With PBE+D3, we obtain for In3GaSbAs3 in Pm (-1.5% biaxial strain in the (001) plane) a volume of 28.7 Å³/atom.
With GGA-PBE, we obtain for BaSrHfTiO6 in No. 47 a volume of 13.7 Å³/atom.
With DFT-LDA, we obtain for thorium oxide telluride (ThOTe) in No. 129 a volume of 20.7 Å³/atom. Measurements on it find a volume of 21.47 Å³/atom (diffraction).
With GGA-PBE, we obtain for Co3Ni5B4 in No. 38 (at 2 gigapascals) a volume of 8.7 Å³/atom.